rhombohedral LaAlO3 [R-3c] | r²SCAN | electronic permittivity: 4.40 | lowest optical vibration at Γ: 33 cm⁻¹ | highest vibration at Γ, with the longitudinal shift: 767 cm⁻¹; vs experimental value: electronic permittivity 4.51 (perovskite, single crystal, FTIR reflectivity with factorized TO-LO fit)
SrMg$_3$SiN$_4$ [#88] | r2SCANh | electronic permittivity: 4.47 | lowest optical vibration at Γ: 50 cm⁻¹ | highest vibration at Γ, with the longitudinal shift: 875 cm⁻¹
pyrochlore Tb$_2$Sn$_2$O$_7$ | r²SCAN | electronic permittivity: 4.05 | lowest optical vibration at Γ: 62 cm⁻¹ | highest vibration at Γ, with the longitudinal shift: 744 cm⁻¹
rhombohedral LaGaO$_3$ [#167] | r2SCANh | electronic permittivity: 4.38 | lowest optical vibration at Γ: 44 cm⁻¹ | highest vibration at Γ, with the longitudinal shift: 734 cm⁻¹
Mg2Si2As3P [C2] | HSEsol | electronic permittivity: 8.31 | lowest optical vibration at Γ: 89 cm⁻¹ | highest vibration at Γ, with the longitudinal shift: 496 cm⁻¹
BGO (Bi$_4$Ge$_3$O$_{12}$) | r2SCANh | electronic permittivity: 3.99 | lowest optical vibration at Γ: 52 cm⁻¹ | highest vibration at Γ, with the longitudinal shift: 833 cm⁻¹; vs experimental value: electronic permittivity 4.33 (at room temperature, by infrared reflectivity, on a single crystal)
SrZr$_2$O$_5$ [#62] | r2SCANh | electronic permittivity: 3.70 | lowest optical vibration at Γ: 63 cm⁻¹ | highest vibration at Γ, with the longitudinal shift: 802 cm⁻¹
Cd$_4$BeS$_5$ [#82] | HSE06 | electronic permittivity: 5.20 | lowest optical vibration at Γ: 66 cm⁻¹ | highest vibration at Γ, with the longitudinal shift: 515 cm⁻¹
Gd$_2$TiO$_5$ [#62] | HSE06, on the structure from r2SCAN | electronic permittivity: 3.95
Na$_2$Ge(OH)$_6$ [#147] | r²SCAN | electronic permittivity: 2.43 | lowest optical vibration at Γ: 122 cm⁻¹ | highest vibration at Γ, with the longitudinal shift: 3730 cm⁻¹ | static permittivity across the layers: 7.34
CaLaCrTiO$_6$ [#8] | HSE06, on the structure from r2SCAN | electronic permittivity: 4.98
SrLa$_2$Mg$_3$Sb$_2$O$_{12}$ [#1] | r2SCANh | electronic permittivity: 3.69 | lowest optical vibration at Γ: 77 cm⁻¹ | highest vibration at Γ, with the longitudinal shift: 767 cm⁻¹
BaSrZr$_2$O$_6$ [#123] | r2SCANh | electronic permittivity: 4.15 | lowest optical vibration at Γ: -9 cm⁻¹ | highest vibration at Γ, with the longitudinal shift: 798 cm⁻¹
Mg2ZnTe3 [Cc] | HSEsol | electronic permittivity: 5.74 | lowest optical vibration at Γ: 41 cm⁻¹ | highest vibration at Γ, with the longitudinal shift: 287 cm⁻¹
perovskite SrCeO$_3$ | r²SCAN | electronic permittivity: 4.76 | lowest optical vibration at Γ: 73 cm⁻¹ | highest vibration at Γ, with the longitudinal shift: 657 cm⁻¹ | mean frequency of the polar vibrations: 129 cm⁻¹
Ca$_4$Ta$_2$O$_9$ [#165] | r²SCAN | electronic permittivity: 3.64 | lowest optical vibration at Γ: 68 cm⁻¹ | highest vibration at Γ, with the longitudinal shift: 774 cm⁻¹